First-principles data

* hexagonal AgCl (10-10) surface (P6<sub>3</sub>mc), 7.3 Å film: SevenNet-l3i5 (machine-learned potential) E<sub>surf</sub> 0.11 J m-2
* orthorhombic Ti<sub>2</sub>TaNbAl<sub>12</sub> (Pmmm): rSCAN density of states within about 0.4 eV of the Fermi energy 0.291 states/eV per atom
* beta-FeB (010) surface, 4.4 Å film: r²SCAN total magnetic moment per atom 1.05 μB per atom
* rhombohedral NiBr<sub>2</sub> (R-3m): LDA V/N 21.3 A^3/atom [expt.: volume 24.21 Å³/atom (diffraction)]
* h-BaTiO<sub>3</sub>: GGA-PBEsol calculated width of the largest electronic gap close to E<sub>F</sub> 1.697 eV, calculated highest occupied to lowest unoccupied eigenvalue gap 1.697 eV [expt.: BaTiO3 (P4mm): band gap 3.2 eV (undoped)]
* chalcopyrite CuInSe<sub>2</sub> (110) surface, 6.2 Å film: PBE+D3(BJ) (remark: doubtful: it includes the strain energy of another functional's geometry) E<sub>surf</sub> 0.60 J m-2
* trigonal TaMoN<sub>2</sub> (P-3m1): WC density of states within about 0.2 eV of the Fermi energy 0.396 states/eV per atom, average Fermi velocity 6.138 10⁵ m/s
* 1T-HfS<sub>2</sub>, freestanding sheet, 1 layer: r2SCAN+D3(BJ) calculated E<sub>gap</sub> 1.66 eV [expt.: HfS2 (P-3m1): band gap 2.06 eV (an indirect gap, at 20 K, by optical transmittance and thermoreflectance, on a single crystal)]
* tetragonal Fe<sub>4</sub>Co<sub>6</sub>AlGa (I4/mmm): GGA-PBEsol (remark: doubtful: it includes the strain energy of another functional's geometry) energy of mixing ΔE<sub>mix</sub> (reference states: Fe<sub>2</sub>Co<sub>3</sub>Al and Fe<sub>2</sub>Co<sub>3</sub>Ga, both in space group P4/mmm) -0.458 meV/atom
* SnGeO4 (P21/c), (010) surface, 7.5 Å film: PBE0@PBE calculated lowest direct band-gap energy E<sub>dir</sub> 3.263 eV
* monoclinic Al<sub>3</sub>In<sub>5</sub>Ga<sub>2</sub>As<sub>10</sub> (Pm): r²SCAN V/N 25.5 A^3/atom
* monoclinic GeSi<sub>2</sub>N<sub>4</sub> (Pm), neutral vacant germanium site (site 2 of 2), 28-atom cell, from the pure elements: RPBE (remark: doubtful: it includes the strain energy of another functional's geometry) formation energy 7.25 eV